DFT results

intermetallic Hf5In3, thin (110)-oriented layer, ~11 Å slab cut parallel to {100} of the cubic parent structure, with Mg occupying the outermost In sites by DFT (PBEsol) → electron work function 3.88 eV
WNbSe3Te (space group P3m1, trigonal), point defect Sb_Te (site 2 of 2), on 1 of 6 sublattice sites by r2SCAN meta-GGA (remark: doubtful: it includes the strain energy of another functional's geometry) → energy of substitution 1.33 eV
barium chromium oxide BaCrO4 (space group I41/amd, tetragonal) by DFT (PBEsol) → volume 17.3 Å^3/atom [expt.: BaCrO4 (Pnma): volume = 15.38 Å³/atom (diffraction)]
SnGe4Si (space group Cm), neutral Ge-on-Sn antisite (next to 2 Ge and 2 Si), 36-atom cell, from the pure elements by DFT (PBEsol) → energy of formation -0.12 eV